With DFT-PBE, we obtain for seifertite (SiO<sub>2</sub>) a hole effective mass (harmonic mean over directions) of 1.020 m_0. Calculations on rock-salt InP (space group #225) with revPBE yield a D(E) averaged from about 0.2 eV below to about 0.2 eV above E<sub>F</sub> of 0.524 states/eV per atom and a Fermi-surface average of v<sub>F</sub> of 7.115 10⁵ m/s. With GFN1-xTB (tight binding), we obtain for TiSi<sub>3</sub>C<sub>4</sub> (space group #156) a calculated energy band gap of 0.64 eV. Calculations on Sn<sub>3</sub>As<sub>2</sub> (space group #224) (1.5 GPa) with AM05+SOC (remark: doubtful: the k-mesh, or the interpolation on it, may be too coarse) yield a D(E) averaged from about 0.2 eV below to about 0.2 eV above E<sub>F</sub> of 0.296 states/eV per atom. With DFT-PBE, we obtain for SnNa<sub>2</sub>TeO<sub>6</sub> (space group #148) a mean atomic volume of 12.0 A^3/atom. In the lab, SnNa2TeO6 (P21/c) shows a volume of 11.35 Å³/atom (diffraction). With PET-OMat-S (machine-learned potential), we obtain for ytterbium magnesium antimonide (YbMg2Sb2) (space group P-3m1, No. 164) (+1.5% biaxial strain in the (0001) plane, other dimensions held) (remark: doubtful: it relaxed to a cell whose proportions differ from the given one's by over 8%) a lowest zone-centre optic mode frequency (negative when imaginary) of 82.00 cm^-1. With AM05, we obtain for Nb<sub>3</sub>Ta<sub>2</sub>N<sub>5</sub> (space group #12) (4 GPa) a mean atomic volume of 10.4 A^3/atom. With DFT-PBE, we obtain for Sn<sub>4</sub>Co<sub>8</sub>Tm<sub>3</sub> (space group #186) a ΔH<sub>f</sub> of -0.29 eV per atom. With SevenNet-0 (machine-learned potential), we obtain for GaIn<sub>2</sub>P<sub>3</sub> (space group #119) ((001)-plane biaxial strain: -2%) a strain energy of 5.786 meV atom⁻¹ and an average of the two in-plane principal stresses (tension taken as positive) of -1.909 GPa. With DFT-PBE, we obtain for Ti<sub>2</sub>LaBaO<sub>6</sub> (space group #225) (under +1.12% shear between [001] and [110]) a D(E) averaged from about 0.2 eV below to about 0.2 eV above E<sub>F</sub> of 0.246 states/eV per atom. With optB86b-vdW, we obtain for NaHF<sub>2</sub> (space group #166) (uniaxial [0001] strain of -3.6%) a strain energy of 3.738 meV atom⁻¹ and an axial stress under uniaxial loading (tensile positive) of -2.630 GPa. Calculations on In<sub>2</sub>NP (space group #187) with rev-vdW-DF2 yield a Fermi-surface average of v<sub>F</sub> of 2.266 10⁵ m/s.